Computed values

r2SCAN predicts that L10 PtMn (under biaxial strain of +3% in the (100) plane) has a maximum local spin moment of 4.186 Bohr magnetons, a strain energy E_s of 26.98 meV atom⁻¹ and an avg. in-plane stress (+ = tension) of 9.302 GPa. As measured, unstrained PtMn (P4/mmm) has an ordered moment of 4.3 μB (powder, for Mn, 295 K, neutron diffraction).
HSE12 gives Cr3C2 (space group Cmcm) (under biaxial strain of +3% in the (001) plane) a density of states within about 0.2 eV of the Fermi energy of 0.398 states/eV per atom.
HISS gives TiAu4 (space group I4/m) (uniaxially strained by +1.5% along [100]) a computed energy band gap of 0.0 eV.
PBEsol+D4 gives C3H3BrO2 (space group Cmc21) (P = 4 GPa) (remark: doubtful) an electron effective mass of 3.85 m_e.
r2SCAN+D3(BJ) predicts that Aurivillius-phase BaBi2Nb2O9 has a volume of 14 Å³/atom.
r2SCAN+rVV10 gives C4Cl4S3 (space group P-1) ((001) plane strained biaxially by +1.5%, remaining dimensions unchanged) a strain energy E_s of 0.759 meV atom⁻¹ and an avg. in-plane stress (+ = tension) of 0.379 GPa.
r2SCAN gives BaSrIrMg (space group R3m) (under biaxial strain of +2.4% in the (0001) plane) a lattice parameter a of 4.658 Å, a unit-cell parameter c of 24.62 Å, a ρ_calc of 4.753 g/cc, a mean nearest-neighbour (NN) spacing of 3.019 Å, a distance from barium to the closest atom in its first coordination shell of 3.402 Å and a first-shell Ba bond distance (max.) of 3.423 Å.
HSE06 gives kesterite Ag2CdSnSe4 a computed energy band gap of 0.9 eV.
HSE06 predicts that Mg2CdS2Te (space group Cmc21) has a formation enthalpy of -1.1 eV atom⁻¹.
PBEsol gives MgGeF6 (space group P-31c) an electron effective mass of 0.62 m_e.
PBEsol predicts that BAl2Sb2As (space group P3m1) has a formation enthalpy of 0.3 eV atom⁻¹.
HSE06+D3(BJ) gives ZnS2C2Te6F6 (space group R-3) a computed lowest direct band-gap energy E_dir of 0.550 eV.